We ran PBE on bcc In(001) surface (11.4 Å film) and found that its theoretical band gap is 0.00 eV. As measured, bulk In (I4/mmm) has a band gap of 0 eV (a metal, no gap).

When AlMg(10-10) surface (R-3m) (8.8 Å film) is calculated with PBE+rVV10L (remark: doubtful: it includes the strain energy of another functional's geometry), the surface energy is 0.86 J/m2.

We ran HSEsol on MoSeTe7W3 (Pm) and found that its theoretical band gap is 0.00 eV.

When a sheet of InGaSe2 is calculated with revTPSS (remark: doubtful), the E_vac − E_VBM is 5.97 eV.

When a neutral O vacancy (4-fold site) in Hf3GeO8 (P-43m) (24-atom cell, from the pure elements) is calculated with PBEsol (remark: doubtful: it includes the strain energy of another functional's geometry), the formation energy is 4.33 eV.

When AlAsGaSb(11-20) surface (R3m) (8.3 Å film) is calculated with PBE+D3(BJ), the electron affinity is 4.08 eV.

When the (110) facet of stishovite (O2Si) (P4_2/mnm) (11.9 Å film) is calculated with HSE06@PBE, the E_vac − E_VBM is 9.35 eV. In the lab, O2Si (amorphous) shows an ionisation energy of 9.4 eV.

When NiPt2(0001) surface (P-3m1) (12.9 Å film) is calculated with LDA, the DOS within ~0.2 eV of EF is 1.676 states/eV per atom, the spin polarisation in the vicinity of the Fermi level is -51.43 % and the maximum local spin moment is 0.861 μB.

When CCaO2Sc2 (I4/mmm) is calculated with PBE, the c33 is 182.3 GPa and the c44 is 44.11 GPa.

We ran PBEsol on 3C-CSi(110) surface (10.8 Å film, hydrogen-capped) and found that its theoretical lowest direct band-gap energy E_dir is 1.788 eV. Measurements on bulk CSi (cubic, F-43m) find a smallest direct gap of 6.0 eV (300 K).

When the (110) surface of MnNiAl2 (P4/mmm) (3.9 Å film) is calculated with PBE, the magnetic moment is 0.61 μB per atom.

We ran r2SCAN on Ge4OSSeTe (Pm) (remark: doubtful: it includes the strain energy of another functional's geometry) and found that its formation energy is -0.31 eV per atom.

When Cu3Ni2(100) surface (C2/m) (7.2 Å film) is calculated with r²SCAN+rVV10 (remark: doubtful), the DOS within ~0.2 eV of EF is 0.963 states/eV per atom.

When the (110) surface of zinc-blende HgSe (F-43m) (10.9 Å film) is calculated with r²SCAN+D3(BJ), the E_vac − E_VBM is 5.44 eV. As measured, HgSe (F-43m) has an ionisation energy of 5.8 eV (photoelectric threshold).

We ran PBEsol on Al4GeO8(001) surface (C2/m) (22.7 Å film) and found that its surface energy is 1.64 J/m2.

We ran MACE-MPA-0 (machine-learned potential) on Mg2Zn3O5 (R3m) and found that its formation energy is -2.04 eV per atom.